Calculated properties

r²SCAN+rVV10 run on molybdenum phosphide Mo5P3 (space group Pmmn, orthorhombic) finished: calculated Eg = 0.00 eV
DFT-HSE06 run on ordered BaTe0.2S0.8 (space group I4/m, tetragonal) finished: calculated Eg = 2.71 eV
r²SCAN+U run on YCoMnF7 (space group P212121) finished: calculated Eg = 3.73 eV
DFT-HSE06 run on Te-I finished: calculated Eg = 0.60 eV [experiment: band gap = 0.32 eV (hexagonal, electrical conductivity)]
DFT-r2SCAN run on BaZnSbTe4 (space group Pccm) finished: calculated Eg = 0.52 eV
DFT-r2SCAN run on PbTi9Si2C6 (space group R3m, rhombohedral) finished: calculated Eg = 0.00 eV
DFT-HSE06 run on ordered Sr0.5Ca0.5Cl2F8 (space group P422, tetragonal) finished: calculated Eg = 5.35 eV
DFT-HSE06 run on NaCa3RuO6 (space group R-3c) finished: calculated Eg = 2.83 eV
DFT-HSE06 run on intermetallic Fr2CsAu3Bi2 (space group R-3m, rhombohedral) finished: calculated Eg = 1.65 eV
r²SCAN+rVV10 run on magnesium gold indium sulfide MgAuInS2 (space group P3m1, trigonal) finished: calculated Eg = 1.80 eV
r²SCAN+rVV10 run on Sb2F5 (space group C2) finished: calculated Eg = 0.97 eV
r²SCAN+rVV10 run on zinc phosphide ZnP (space group Pbca, orthorhombic), nonmagnetic calculation finished: calculated Eg = 0.99 eV
r²SCAN+rVV10 run on GeRu2O7 (space group C2221, orthorhombic) finished: calculated Eg = 0.09 eV
DD-RSH-CAM run on KClO3 (space group I-43m, cubic) finished: calculated Eg = 9.73 eV [experiment: KClO3 (P21/m): band gap = 8.0 eV (reflection and photoemission yield spectra)]
DFT-HSE06 run on bismuth magnesium telluride Bi2Mg8Te5 (space group I-4m2, tetragonal) finished: calculated Eg = 1.47 eV
HSEsol run on ZnK2Sb2Te5 (space group Pnma, orthorhombic) finished: calculated Eg = 1.13 eV
DFT-HSE06 run on HgSrSb2O7 (space group Imma, orthorhombic) finished: calculated Eg = 1.81 eV
DFT-r2SCAN run on cobalt zinc boride CoZnB (space group P-1, triclinic) finished: calculated Eg = 0.00 eV
r²SCAN+rVV10 run on bismuth molybdenum oxide BiMoO4 (space group P21/c, monoclinic) finished: calculated Eg = 0.74 eV
DFT-HSE06 run on lithium technetium oxide LiTcO4 (space group P-1, triclinic) finished: calculated Eg = 4.79 eV
r²SCAN+rVV10 run on scandium gallium antimonide ScGaSb2 (space group R3m, rhombohedral) finished: calculated Eg = 0.00 eV
DFT-r2SCAN run on Pd2GaAs (space group Pmn21) finished: calculated Eg = 0.00 eV
DFT-r2SCAN run on molybdenum gallium boride MoGa2B (space group P-3m1, trigonal) finished: calculated Eg = 0.00 eV
DFT-HSE06 run on spinel Zn2SiO4 finished: calculated Eg = 4.55 eV [experiment: Zn2SiO4 (willemite, R-3): band gap = 5.4 eV]